Ti3VCN (space group Amm2); HSE06; theoretical band gap: 0.00 eV
TaWRuNi5 (space group Amm2); r2SCAN+rVV10; theoretical band gap: 0.00 eV
BaYCuS2Te (space group Cmcm); HSE06; theoretical band gap: 1.28 eV
Ag2TeCl6 (space group R3), R3 order with 33% unlike pairs; LDA (remark: doubtful: it includes the strain energy of another functional's geometry); formation energy: -0.61 eV per atom
TiCoCu4 (space group F-43m); r2SCAN (remark: doubtful); volume: 12.5 Å³ per atom
Mn2FeSi (space group F-43m); PBEsol (remark: doubtful); magnetic moment: 0.51 μB per atom
La3Ru2Ge3 (space group C2/m); PBEsol; volume: 22.5 Å³ per atom
Ru3ZnSi2 (space group P4/mmm), at 3 GPa; LDA; density of states within about 0.2 eV of the Fermi level: 0.625 states/eV per atom
C6H5IN2 (space group P-1); LDA; hole mass (harmonic mean over directions): 3.487 m_e
Ni2SnSb (space group P-6m2); HSE06; density of states within about 0.2 eV of the Fermi level: 0.342 states/eV per atom; mean Fermi velocity: 9.543 10⁵ m/s
ScTi2CrO6 (space group R3); PBEsol (remark: doubtful); formation energy: -2.89 eV per atom
Pd3Te2 (space group Cmcm); rSCAN (remark: doubtful: it includes the strain energy of another functional's geometry); formation energy: -0.33 eV per atom
SnO (space group Pmn21); HSE06 (remark: doubtful: it includes the strain energy of another functional's geometry); formation energy: -1.16 eV per atom; vs measured: SnO (P4/nmm): formation enthalpy = -285.8 kJ/mol (298 K, Barin thermochemical tables)
chalcopyrite AgAlSe2 (space group I-42d), -1% [001] uniaxial strain; HSE06; theoretical smallest direct gap: 2.333 eV; median energy of the optical transitions: 6.603 eV; energy relative to the unstrained cell: 0.242 meV/atom; uniaxial stress, positive in tension: -0.292 GPa; vs measured: unstrained AgAlSe2 (I-42d): band gap = 2.7 eV (powder, diffuse reflectance)
MgNi2O3 (space group C2/m); PBEsol (remark: doubtful); electron effective mass: 1.09 electron masses
K2MgPbI6 (space group Fm-3m); MS-B86bl (remark: doubtful: it includes the strain energy of another functional's geometry); formation energy: -1.06 eV per atom